| Crystal | Space group | Case | lab value | Functional | Calculated E_g (direct) [eV] |
|---|---|---|---|---|---|
| trigonal YLuAl2O6 | P-3m1, trigonal | (10-10) biaxial strain, ε = -1% | - | PBE0@PBE | 6.594 |
| monoclinic La4Y2O9 | C2/m, monoclinic | -2.25% biaxial strain parallel to (100), zero out-of-plane strain | - | RPBE | 4.048 |
| tetragonal calcium fluoride | P42/mnm, tetragonal | (001) biaxial strain, ε = +1.2% | unstrained CaF2 (Fm-3m): smallest direct gap 12.1 eV (far-UV reflectance) | HSE06@PBE | 8.911 |
| h-boron nitride | - | +3% biaxial strain parallel to (0001), zero out-of-plane strain | BN (hexagonal layered, P63/mmc): smallest direct gap 6.36 eV (film, 300 K, photocurrent excitation spectroscopy) | RPBE | 3.369 |
| orthorhombic ordered Zr0.25Ti0.75O2 | Immm, orthorhombic | - | - | HSE06 | 3.615 |
| monoclinic SrAg4PbO4 | C2, monoclinic | (010) biaxial strain, ε = +1.5% | - | HSE06 | 3.044 |
| cubic ordered Ba0.5Sr0.5Hf0.5Ti0.5O3 | F-43m, cubic | -2.4% biaxial strain parallel to (001), zero out-of-plane strain | - | RPBE | 2.587 |
| AlAsO4 | I-4 | - | - | LDA | 4.557 |
| monoclinic ordered WS0.75Se1.25 | Cm, monoclinic | 40% unlike-species pairs, Cm ordering | - | GFN1-xTB (tight binding) | 1.642 |
| cubic YLu3Ni4Sb4 | P-43m, cubic | P = 6 GPa | - | optB88-vdW | 0.296 |
| rock-salt PbSe | Fm-3m | - | smallest direct gap 0.29 eV (rocksalt, 300 K, direct) | B3PW91 | 1.196 |
| GaAlO3 | Cm | +2.25% biaxial strain in the (001) plane | GaAlO3 (alloy, R-3c): band gap 6.45 eV (film, XPS energy-loss onset) | PBE | 3.029 |
| tetragonal tin(IV) fluoride | I4/mmm, tetragonal | - | - | GW (G₀W₀@PBE) | 6.555 |
| bixbyite-type alumina | - | - | Al2O3 (α (sapphire), R-3c): band gap 8.8 eV | r2SCAN | 6.366 |
| trigonal Al3As2Sb | P3m1, trigonal | - | - | PBE | 0.574 |
| YAlTaNbO8 | P2 | -1% uniaxial strain along [010] | - | r2SCAN | 3.920 |
| ZrO2 | P42/nmc | - | ZrO2 (tetragonal, P42/nmc): smallest direct gap 5.87 eV (film, nanostructure, 5 nm layers in Al2O3 nanolaminate, Al2O3 absorption subtracted, optical transmission and reflection) | LDA | 4.062 |
| tetragonal Hf3GeO8 | P-4m2, tetragonal | P = 12 GPa | - | HSE06@PBE | 2.633 |
| orthorhombic cesium lead bromide | Amm2, orthorhombic | uniaxial strain ∥ [010]: +1.2% | - | HSE06@PBE | 2.336 |
| trigonal ordered Sc0.25Al0.75N | P3m1, trigonal | P = 8 GPa | - | GW (G₀W₀@PBE) | 4.464 |
| trigonal ordered In0.25Ga0.75Se | P3m1, trigonal | uniaxial ε_[11-20] = +1.5%, ε_⊥ = 0 | - | PBE0@PBE | 1.765 |
| tetragonal SnPbSi14 | P-42m, tetragonal | - | - | SCAN | 0.145 |
| B1 potassium fluoride | - | P = 4 GPa | KF (rock salt, Fm-3m) at ambient pressure: band gap 10.8 eV (mostly low-temperature values) | B3LYP | 9.023 |
| tetragonal LaYAl2O6 | I-42m, tetragonal | uniaxial strain ∥ [100]: -2.4% | - | HSE06@PBE | 5.288 |
| I2O5 | P21/c | +3% biaxial strain in the (010) plane | - | SCAN | 3.114 |
| Ta3NbO10 | Amm2 | +0.5% uniaxial strain along [100] | - | HSE06 | 4.231 |
| InGaN2 | P3m1 | at 6 GPa | In0.5Ga0.5N (alloy, wurtzite, P63mc): band gap 1.75 eV (film, 295 K, optical absorption) | GW (G₀W₀@PBE) | 0.993 |
| cubic LaSnAlTiO6 | F-43m, cubic | - | - | SCAN | 2.421 |
| tetragonal Ruddlesden-Popper Sr3Hf2O7 | I4/mmm, tetragonal | - | - | PBEsol | 3.779 |
| B1 potassium iodide | - | uniaxial strain ∥ [110]: -1.5% | unstrained KI (B1 (NaCl-type), Fm-3m): band gap 6.2 eV | HSE06@PBE | 4.884 |
| orthorhombic scandium tantalate | Cmmm, orthorhombic | (001) biaxial strain, ε = -2.4% | - | PBEsol | 2.536 |
| monoclinic LuAP | C2/m, monoclinic | - | - | HSE06@PBE | 6.243 |